Simulation summary

* Nb3Mn2Ag (space group P4/mmm): PET-OMat-S (machine-learned potential) isotropic shear modulus μ (Hill approximation) 55.19 GPa, aggregate Young's modulus Y (VRH) 148.8 GPa, C11 281.5 GPa, C12 109.0 GPa, C13 123.1 GPa, C33 208.0 GPa
* Cu₂HfTe₃ (space group Imm2, orthorhombic): PBEsol lowest ω_opt(Γ) (< 0 if imaginary) 19.97 1/cm
* TiRh₂Al (space group P4/mmm, tetragonal): optB88-vdW D(E) averaged from about 0.2 eV below to about 0.2 eV above E_F 0.763 states/eV per atom, average Fermi velocity 2.993 10⁵ m/s
* TaRh4Al5 (space group P4/mmm): PET-OMAD-S (machine-learned potential) lowest ω_opt(Γ) (< 0 if imaginary) 70.35 1/cm
* La₂Al₂Pb₃Ge (space group P3m1, trigonal), +1.6% uniaxial strain along [11-20]: WC D(E) averaged from about 0.2 eV below to about 0.2 eV above E_F 0.537 states/eV per atom
* Hg₂Cd₄S₂Te₃Se (space group Cm, monoclinic): LMBJ calculated energy band gap 0.69 eV
* PbHgSe₂ (space group Amm2, orthorhombic): LDA D(E) averaged from about 0.2 eV below to about 0.2 eV above E_F 0.365 states/eV per atom, average Fermi velocity 3.902 10⁵ m/s
* MoCo₅Si₄ (space group P4/mmm, tetragonal): MACE-MPA-0 (machine-learned potential) heat of formation -0.41 eV atom⁻¹
* SrCa3Hf4Sb8 (space group R-3m), at 6 GPa: PET-MAD-S 1.6 (machine-learned potential) mean atomic volume 25.9 A^3/atom
* Ti₃NiS₆ (space group R3̄, rhombohedral): PBEsol mean atomic volume 16.0 A^3/atom; vs experimental value: volume = 16.95 Å³/atom (diffraction)
* CdSbS₂Cl (space group C2/m, monoclinic): LDA (remark: doubtful: it includes the strain energy of another functional's geometry) heat of formation -0.68 eV atom⁻¹
* VRhAu (space group I4mm, tetragonal): N12 mean atomic volume 14.8 A^3/atom